First-principles data

PET-OMat-S (machine-learned potential) predicts that Pt3Ni3Ge2Si (space group Pm) has a cell volume per atom of 13.8 Å^3/atom.

PET-OMAD-S (machine-learned potential) predicts that a 2D sheet of ZrSeTe (in-plane εxx = εyy = +2%) has a strain energy per atom of 5.574 meV/atom and an avg. in-plane σ2D (tension > 0) of 1.038 N/m.

DFT (PBE) gives beta-GaAlO3 (space group C2/m) (+2.4% (010) biaxial strain, out-of-plane dimension fixed) an average nearest-neighbour interatomic distance of 1.894 Å, a minimum distance from Al to its nearest neighbors of 1.914 Å and a maximum first-shell bond length around aluminum of 2.057 Å.

DFT (PBE) gives CoPt2NiV4 (space group Pm) a cell volume per atom of 13.3 Å^3/atom.

SevenNet-0 (machine-learned potential) predicts that ZnO (zinc monoxide) (+1.5% (0001) biaxial strain, out-of-plane dimension fixed) has a strain energy per atom of 5.137 meV/atom and a ⟨σ∥⟩ (tension positive) of 4.301 GPa.

MACE-MPA-0 (machine-learned potential) predicts that NaCoCl3 (space group Cmcm) ((001)-plane biaxial strain: +1.6%) has a strain energy per atom of 2.213 meV/atom and a ⟨σ∥⟩ (tension positive) of 1.010 GPa.

DFT (PBEsol) gives Au2Co7Sn3 (space group P3m1) a computed electronic band gap of 0.00 eV.

r2SCAN meta-GGA predicts that L21 LuAu2In ((001)-plane biaxial strain: +1.5%) has a DOS near EF (about ±0.2 eV) of 0.381 states/eV per atom, a mean magnitude of the group velocity on the Fermi surface of 9.277 10⁵ m/s, a strain energy per atom of 1.345 meV/atom and a ⟨σ∥⟩ (tension positive) of 0.926 GPa.

r2SCAN meta-GGA gives ZrPtSi (space group F-43m) a cell volume per atom of 19.0 Å^3/atom. When ZrPtSi (Pnma) is measured, the volume is 16.17 Å³/atom (295 K, diffraction).

DFT (PBEsol) gives GaAlSb2 (space group Cm) (under uniaxial strain of +2.4% in the [100] direction) (remark: doubtful) a me* of 0.04 mₑ.

DFT (PBEsol) predicts that RuGe (space group Pm-3m) (-2.4% uniaxial strain along [001]) has a lowest zone-center optical phonon frequency (negative if imaginary) of 176.0 1/cm.

DFT (PBEsol) gives SnGe3Si2N8 (space group Pm) a cell volume per atom of 12.2 Å^3/atom.